Calculations on Nb2AlC (niobium aluminum carbide) (R3m) with PBEsol (remark: without LO-TO splitting) yield a highest Γ-point phonon frequency of 654 cm-1. With LDA, we obtain for Pd5PtGe3 (palladium platinum germanide) (Amm2) a density of states within about 0.4 eV of the Fermi energy of 0.228 states/eV per atom and a ΔH_mix relative to Pt2Ge (P-62m) and Pd2Ge (P-62m) of -14.46 meV atom⁻¹. Calculations on HfNbC2 (hafnium niobium carbide) (R-3m) ((11-20)-plane biaxial strain: +1%) with PBEsol yield an electron-phonon resistivity at 300 K of 20 μΩ·cm. With PBEsol, we obtain for intermetallic LiMg3Zn6Al2 (R3m) a polycrystalline longitudinal sound velocity of 4.847 km s⁻¹, a v_t (polycrystal) of 2.533 km s⁻¹ and a Debye temperature from elastic constants of 332.8 K. With PBEsol, we obtain for AgIn3P2Se2 (P-4m2) a volume per atom of 26 Å³ per atom. Calculations on Ge5Si2C (Cmm2) (at 12 GPa) with r2SCAN (remark: without LO-TO splitting) yield a highest Γ-point phonon frequency of 678 cm-1. With LDA, we obtain for NaRbK2OI2 (I4mm) a theoretical direct band gap of 1.175 eV. Calculations on TiNb2AlC2 (titanium niobium aluminum carbide) (P63/mmc) with PBEsol yield a lowest optical phonon frequency at Γ (imaginary shown as negative) of 74.26 cm-1, a phonon-limited basal-plane resistivity at 300 K of 15.53 μΩ·cm, a phonon-limited resistivity along the c axis at 300 K of 58.78 μΩ·cm, an e-ph coupling constant of 0.254 and an electron MFP at 300 K of 9.892 nm. With PBEsol, we obtain for lithium hexafluorotantalate (Fm-3m) a volume per atom of 15 Å³ per atom. With PBEsol, we obtain for Ca2CdSnN (calcium cadmium tin nitride) (P4/mmm) a theoretical bandgap of 0.0 eV. With PBEsol, we obtain for Pd2AgB (R3m) an electron-phonon resistivity at 300 K of 8 μΩ·cm. With optB88-vdW, we obtain for intermetallic V3Mo3Ni2 (R32) a magnetization M of 0.1 μB per atom. With r2SCAN, we obtain for Mg3BeN2O (P4/mmm) a ΔH_f of -1.5 eV/atom. Calculations on cubic boron arsenide (+1.6% uniaxial deformation along [110], cell otherwise fixed) with MS2 yield a theoretical direct band gap of 3.736 eV. Experimentally, unstrained BAs (zinc blende, F-43m) has a smallest direct gap of 4.12 eV (300 K, spectroscopic ellipsometry). With r2SCAN, we obtain for Lu3TeS2 (P-3m1) a ρλ figure of merit for c-axis transport of 20.26 10⁻¹⁶ Ω m². Calculations on Ba2AuSb (barium gold antimonide) (Amm2) with PET-OMat-S (machine-learned potential) yield a Debye temperature from elastic constants of 134.2 K. With LDA, we obtain for SrGeSeO6 (P312) (remark: doubtful: it includes the strain energy of another functional's geometry) a ΔH_f of -2.0 eV/atom. Calculations on Cu2ZrP2 (copper zirconium phosphide) (P-3m1) with LDA yield a ΔH_f of -0.7 eV/atom. With PBEsol, we obtain for Ag2RuBr6 (silver ruthenium bromide) (Fm-3m) (at the lattice parameters of K2RuBr6) a magnetization M of 0.2 μB per atom. Calculations on Rb2AuCuSe2 (rubidium gold copper selenide) (C2/m) (under uniaxial strain of +2% in the [100] direction) with r2SCAN yield a cell length a of 15.59 Å, a b of 5.090 Å, a c of 5.240 Å, a ρ of 4.710 g/cm3, a mean nearest-neighbour distance of 2.736 Å and a minimum first-shell coordination distance d_min of Au of 2.470 Å. With r2SCAN, we obtain for tellurium dioxide (Fdd2) (sheared by +3% between the [100] and [010] axes) a theoretical direct band gap of 4.303 eV. When unstrained TeO2 (alpha-TeO2 (paratellurite), P41212) is measured, the smallest direct gap is 3.79 eV (powder, diffuse reflectance spectroscopy). With HSE06, we obtain for SrAlGaGe2 (strontium aluminum gallium germanide) (I-4m2) (remark: without LO-TO splitting) a highest Γ-point phonon frequency of 284 cm-1. Calculations on YLa2Al2 (Cmmm) with vdW-DF-C09 yield a density of states within about 0.2 eV of the Fermi energy of 1.484 states/eV per atom. Calculations on SrRu2GeAs (I4mm) with HSE06 yield a volume per atom of 19 Å³ per atom.